First-principles data

PET-OMat-S (machine-learned potential) gives Li2AgAl (F-43m, cubic) a mean atomic volume of 15.7 Å³ per atom. When it is measured, the volume is 16.00 Å³/atom (diffraction).
PBE+D3(BJ) gives perovskite cadmium metastannate a mean atomic volume of 12.7 Å³ per atom.
MACE-MPA-0 (machine-learned potential) gives Cr3MnAs4 (P2/m, monoclinic) a mean atomic volume of 16.5 Å³ per atom.
PBE predicts that In2GaAlO6 (P-6m2, hexagonal) (under uniaxial strain of +2% in the [0001] direction) has a mean atomic volume of 11.7 Å³ per atom.
PBE gives KRu4O8 (I4/m, tetragonal) a mean atomic volume of 12.0 Å³ per atom. In experiments on it, the volume is 11.72 Å³/atom (diffraction).
MACE-MPA-0 (machine-learned potential) predicts that GeSi2N4 (Cc) (-1% biaxial strain in the (001) plane) has a mean atomic volume of 10.2 Å³ per atom.
PBEsol predicts that Co3Ni2Si10 (C2/m, monoclinic) (under uniaxial strain of +2% in the [001] direction) has a mean atomic volume of 12.7 Å³ per atom.
PBEsol predicts that Ba3LaTaAl3O12 (Amm2) has a mean atomic volume of 12.1 Å³ per atom.
PET-OMAD-S (machine-learned potential) predicts that MgHgTe10 (C2/m, monoclinic) (at 1 GPa) has a mean atomic volume of 30.1 Å³ per atom.
r²SCAN predicts that CuGaW2O8 (P2) has a mean atomic volume of 10.7 Å³ per atom.
PBEsol gives K2TeOF4 (Cmcm, orthorhombic) (at 10 GPa) a mean atomic volume of 13.9 Å³ per atom. When K2TeOF4 (Cmcm) at ambient pressure is measured, the volume is 17.95 Å³/atom (diffraction).
r²SCAN gives NiPdSi2 (P21, monoclinic) (+4.5% (100) biaxial strain) a mean atomic volume of 13.1 Å³ per atom.
PBEsol gives GeHfO4 (Cmmm, orthorhombic) a mean atomic volume of 11.0 Å³ per atom. As measured, GeHfO4 (I41/a) has a volume of 10.34 Å³/atom (diffraction).
PBE+D4 predicts that SrAg4AsSb (R3m) (-1.6% uniaxial strain along [0001]) has a mean atomic volume of 21.6 Å³ per atom.
PET-OMat-S (machine-learned potential) predicts that Si8Ge3C3Sn2 (P3m1) (+1% uniaxial strain along [0001]) has a mean atomic volume of 18.7 Å³ per atom.
r²SCAN predicts that La2ScAlO6 (P4/mmm, tetragonal) (at 8 GPa) has a mean atomic volume of 11.6 Å³ per atom.
vdW-DF-cx predicts that Mg4SeTe3 (P3m1, trigonal) (-0.75% (0001) biaxial strain) has a mean atomic volume of 31.9 Å³ per atom.
SevenNet-0 (machine-learned potential) predicts that Cd2SSe (P3m1) has a mean atomic volume of 28.1 Å³ per atom.
PET-OMat-S (machine-learned potential) gives HfMoN2 (P-3m1, trigonal) (+1.6% (10-10) biaxial strain) a mean atomic volume of 11.2 Å³ per atom.
PBEsol predicts that KSnS2 (R-3m, rhombohedral) (under uniaxial strain of +2% in the [0001] direction) has a mean atomic volume of 25.0 Å³ per atom. In experiments on unstrained KSnS2 (R-3m), the volume is 24.89 Å³/atom (diffraction).
PET-MAD-S 1.6 (machine-learned potential) predicts that wurtzite BeTe (P63mc) (+0.75% biaxial strain in the (0001) plane) has a mean atomic volume of 23.0 Å³ per atom.
GFN1-xTB (tight binding) gives cubic aluminium phosphide (+2.4% (110) biaxial strain) a mean atomic volume of 22.2 Å³ per atom.
PET-OMat-S (machine-learned potential) predicts that TiMnB (Fmmm, orthorhombic) has a mean atomic volume of 10.3 Å³ per atom.
SevenNet-0 (machine-learned potential) predicts that Ba2CeZrO6 (P4/mmm) (-1.2% uniaxial strain along [110]) has a mean atomic volume of 16.5 Å³ per atom.
PBEsol predicts that spinel cobalt(II) orthosilicate (+2.4% (110) biaxial strain) has a mean atomic volume of 9.6 Å³ per atom. In experiments on unstrained Co2SiO4 (Pnma), the volume is 10.56 Å³/atom (diffraction).
PET-MAD-S 1.6 (machine-learned potential) predicts that Li2TaNbO6 (R3, rhombohedral) (+3% (0001) biaxial strain) has a mean atomic volume of 11.7 Å³ per atom.
MACE-MPA-0 (machine-learned potential) predicts that Sr4BiSb (Cmcm, orthorhombic) has a mean atomic volume of 38.7 Å³ per atom.
PBE predicts that niobium oxide phosphate (P4/nmm, tetragonal) has a mean atomic volume of 12.6 Å³ per atom. As measured, NbPO5 (P4/n) has a volume of 11.97 Å³/atom (diffraction).
PET-OMat-S (machine-learned potential) predicts that caesium hexafluorobromate (R-3, rhombohedral) has a mean atomic volume of 19.6 Å³ per atom. When it is measured, the volume is 17.48 Å³/atom (diffraction).
CHGNet 0.3.0 (machine-learned potential) predicts that InGaP2 (R-3m, rhombohedral) has a mean atomic volume of 19.4 Å³ per atom.
r²SCAN predicts that Ag3Cu3Sn2 (Pmm2, orthorhombic) (-0.75% (100) biaxial strain) has a mean atomic volume of 16.5 Å³ per atom.
SevenNet-l3i5 (machine-learned potential) predicts that TiAu2 (I4/mmm) has a mean atomic volume of 17.3 Å³ per atom. Experimentally, it has a volume of 16.74 Å³/atom (diffraction).